Simulation summary

Compound; Space group; Theory; Volume [Å³/atom]; expt.
NaIrS2; P-3m1; DFT-PBEsol; 17.8; -
Ba8Ir4Al3Ga; R3m; DFT-r2SCAN; 37.4; -
ZrSn2S6; P-31m; r2SCAN+D3(BJ); 23.3; -
RuSn5Pb3; P-62m; DFT-r2SCAN; 26.5; -
CdO; Pm-3n; DFT-PBEsol; 20.1; CdO (Fm-3m): volume 12.95 Å³/atom (diffraction)
Sr3In2As4; C2/m; DFT-HSE06; 30.5; -
Hf2SSe3; P21/m; rVV10; 25.1; -
Au5Sn4; I4/m; DFT-r2SCAN; 24.1; -
NaLi3B4C4; P-6m2; DFT-HSE06; 8.2; -
SrCa2Al; P4/mmm; DFT-r2SCAN; 37.0; -
BaAu3Si; P4/nmm; PET-MAD-S 1.6 (machine-learned potential); 22.9; -
CoAl6Ge2; P-62m; PET-OMat-S (machine-learned potential); 16.1; -
Al6P2As3Sb; Pmm2; DFT-r2SCAN; 23.0; -
Co3Si4; C2/m; SevenNet-0 (machine-learned potential); 12.7; -
Hf2CSb; R-3m; PET-MAD-S 1.6 (machine-learned potential); 17.3; -
CrFeSb4; P2/m; DFT-PBEsol; 20.4; -
Y2Au2Bi; P4/mbm; DFT-PBEsol; 23.8; -
AuCuSi; F-43m; SevenNet-0 (machine-learned potential); 16.0; -
Co2Ni2InSnSb2; Pmm2; SevenNet-0 (machine-learned potential); 17.3; -
Al2PbBr6; R3; optPBE-vdW; 34.9; -
Ag3AsO3; R3c; WC; 13.9; -
NaHF2; Pnnm; PET-MAD-S 1.6+D3(BJ) (machine-learned potential); 10.7; NaHF2 (R-3m): volume 11.98 Å³/atom (diffraction)
Mg2TaN3; Cmc2_1; DFT-r2SCAN; 13.2; -
TaNi2Zn; P4/mmm; DFT-HSE06; 12.9; -